Mg-Ni-Ga compound MgNi6Ga (P4/mmm) by DFT-HSE06 => density of electronic states g(E) within roughly 0.2 eV on either side of the Fermi level 0.246 states/eV per atom, electron spin polarization in an energy window around EF -38.58 %, Voigt–Reuss–Hill shear modulus 67.65 GPa, Hill-averaged Young's modulus 176.8 GPa, single-crystal elastic constant C11 191.5 GPa, single-crystal elastic constant C12 132.4 GPa
Pb4CdSeTe4 (I4/mmm) by DFT-PBEsol (remark: without LO-TO splitting) => top zone-centre optical mode 165 cm-1
SrBaHf2O6 (P4/mmm) by DFT-PBEsol => volume 14.0 Å^3/atom
MoWSi4 (P4/nmm), +2% biaxial strain in the (001) plane, other dimensions held by r²SCAN+rVV10 => computed electronic band gap 0.00 eV
yttrium scandium oxide (Y3ScO6) (R-3), +2.25% (10-10) biaxial strain, out-of-plane dimension fixed by DD-r²SCANH => computed electronic band gap 6.89 eV
bismuth telluride (Bi8Te3) (R-3m), -1% (0001) biaxial strain by DFT-r2SCAN => computed electronic band gap 0.00 eV
InSbS2 (R3m) by r²SCAN50 => computed smallest valence-to-conduction band gap at the same k-point 2.285 eV
ordered In0.25Ga0.5Al0.25Sb (P-42m) by DFT-HSE06 => computed electronic band gap 0.83 eV
rock-salt ScN (Fm-3m), +0.5% biaxial strain in the (001) plane by DFT-PBEsol (remark: without LO-TO splitting) => top zone-centre optical mode 314 cm-1; vs experiment: ScN (Fm-3m): highest zone-centre phonon 340.7 cm⁻¹ (film, spectroscopic ellipsometry)
C18H8O4 (P21/c) by r²SCAN+D3(BJ) => computed electronic band gap 2.64 eV
Pt-Zn-Al compound Pt4Zn3Al (I4/mmm) by SevenNet-0 (machine-learned potential) => single-crystal elastic constant C44 34.86 GPa, Voigt-Reuss-Hill Poisson ratio ν_VRH 0.427, longitudinal wave velocity of the polycrystalline aggregate 3.826 km/s, transverse wave speed cT in a polycrystalline solid 1.366 km/s, θD from elastic constants 188.3 K
sodium rhodium fluoride (NaRhF6) (R-3), +0.5% (0001) biaxial strain by DFT-PBEsol (remark: doubtful: the cell may not be fully relaxed) => energy difference ΔE with respect to the unstrained lattice -0.176 meV per atom